Computed values

| Crystal | Space group | Case | Functional | Calculated minimum vertical band gap [eV] | experiment |
|---|---|---|---|---|---|
| PbZnS2O8 | P-3 | on the lattice of BaZnS2O8 | TASK | 6.338 | - |
| Cd2Be4Se3Te3 | P3m1 | +1.6% biaxial strain in the (0001) plane | CAM-B3LYP | 4.058 | - |
| CuAg3Cd2Ge2S2Te6 | P1 | at 8 GPa | PBEsol | 0.654 | - |
| SnTeS4 | P2/m | +3% shear strain between [100] and [010] | DD-PBE0 | 1.612 | - |
| In2PbCl2Br2 | C2/m | +1.2% biaxial strain in the (001) plane | rVV10 | 1.819 | - |
| ordered In0.1Ga0.1Al0.8As0.4P0.6 | Pm | +1.5% biaxial strain in the (001) plane, other dimensions held | GW (G₀W₀@PBEsol) | 1.972 | - |
| ordered MgS0.25Se0.75 | Amm2 | +3.6% biaxial strain in the (001) plane, other dimensions held | vdW-DF-cx | 2.487 | - |
| MgZn2O3 | I-4m2 | -1% biaxial strain in the (110) plane | GW (G₀W₀@PBEsol) | 2.985 | MgZn2O3 (alloy, P63mc): band gap 3.99 eV (film, optical transmission) |
| LiCa2AgCl6 | R3 | +1% biaxial strain in the (0001) plane | PBEsol | 3.619 | - |
| Sc3IrO6 | R-3 | +1% biaxial strain in the (0001) plane | HSE06 | 3.844 | - |
| ordered CuInTe1.5S0.5 | C2 | +0.8% uniaxial strain along [001] | GW (G₀W₀@HSE06) | 0.975 | - |
| Pt5PdS12 | C2/m | +1.6% uniaxial strain along [100] | TASK | 1.038 | - |